Simulation summary

Formula, Symmetry, Case, experiment, Theory, Remark, Result
AgCdUCl6, P-1, -, -, r2SCAN+rVV10, -, volume 22.7 Å³/atom
Cs3NbSn5, Cmcm, -, -, DFT-r2SCAN, -, magnetic moment per atom 0.00 μ_B/atom
MnS4, P1, -, -, DFT-PBE, -, volume 28.3 Å³/atom
Sm2MgS4, Fd-3m, -, -, DFT-PBE, -, volume 26.3 Å³/atom
Cs2PdI2Br4, I4/mmm, compare: structure, -, RPBE against the same structure, -, ΔE (RPBE) relative to the lower-lying structure in the trial report 9 meV per atom
Li4FeCr3O8, P-4m2, element: Cr, -, PBEsol+U+V, -, mean linear-response U 6.22 eV; average intersite interaction V with the ligands from linear-response theory 1.04 eV; d character of the VBM (PBEsol+U+V) 16 %
LiTaN2, I41/amd, -, -, DFT-HSE06, -, calculated minimum vertical gap between the valence and conduction bands 1.09 eV
α-NaMnO2, C2/m, -, "NaMnO2 (β, Pmmn): density 4.2 g/cm³", r2SCAN+U, -, crystallographic density D_x 4.23 g cm⁻³; energy relative to competing phases -70 meV per atom
Ag2CoI4, I-42m, -, -, r2SCAN+U+rVV10, -, magnetic moment per atom 0.00 μ_B/atom
LaTiO2N, P212121, -, -, HSE06+D3, -, magnetic moment per atom 0.00 μ_B/atom
Hg4CdO4, C2/m, -, -, r2SCAN+rVV10, -, calculated E_gap 0.90 eV
Sn3Ir2Te3, R-3, -, -, DFT-r2SCAN, -, bulk modulus B 91 GPa
α-FeSO4, -, start: r²SCAN, -, spin-polarised G0W0@r2SCAN (with PBEsol+U's spin-orbit coupling added), -, spin–orbit-corrected G₀W₀(r²SCAN) bandgap 3.91 eV; exchange splitting of the conduction band edge from G0W0 on top of r2SCAN including spin-orbit coupling 0.00 eV; spin-orbit-corrected offset of the lowest empty d level above E_C in single-shot GW starting from r2SCAN 0.00 eV
LaPtAl, Pnma, -, -, DFT-PBEsol, -, heat of formation -1.03 eV atom⁻¹
BeSiN2, Pmc21, -, -, r2SCANh, -, calculated E_gap 6.45 eV
Na2FeSiSe4, I-4, -, -, DFT-r2SCAN, -, maximum local magnetic moment 3.34 μB; magnetization 0.00 T; energy change from FM to the most stable non-FM ordering -2 meV per magnetic atom
EuSi(PO4)2, C2/m, -, -, DFT-r2SCAN, the magnetic order is undecided, maximum local magnetic moment 6.83 μB; magnetization 0.58 T; energy change from FM to the most stable non-FM ordering 0.0 meV per magnetic atom
Sc2O2S, P-3m1, -, Sc2O2S (P63/mmc): volume 13.43 Å³/atom (diffraction), DFT-r2SCAN, -, volume 13.5 Å³/atom
PtOF2, P21/m, -, -, r2SCAN+D4, -, magnetic moment per atom 0.00 μ_B/atom
NaGe, C2/c, -, "NaGe (monoclinic, P21/c): density 3.09 g/cm³", r2SCAN+rVV10, -, crystallographic density D_x 3.33 g cm⁻³; energy relative to competing phases -74 meV per atom; E_coh 2.81 eV atom⁻¹
KMnFeAs2, P42/mmc, -, -, DFT-r2SCAN, -, volume 22.8 Å³/atom
Ca2CrReO6, P21/c, "double counting: following, kelvin: 600", -, "PBEsol+DMFT at 600 K, paramagnetic", -, maximum single-axis long-lived local moment of the paramagnetic phase from DMFT 2.7 μB; largest equal-time local moment along one axis in DMFT 2.91 μB
Zr6FeSb2, P-62m, -, -, DFT-r2SCAN, -, volume 21.5 Å³/atom
MgHg, Pm-3m, -, -, DFT-r2SCAN, -, crystallographic density D_x 9.09 g cm⁻³; energy relative to competing phases -39 meV per atom; E_coh 1.31 eV atom⁻¹; DOS at E_F 0.31 per eV per atom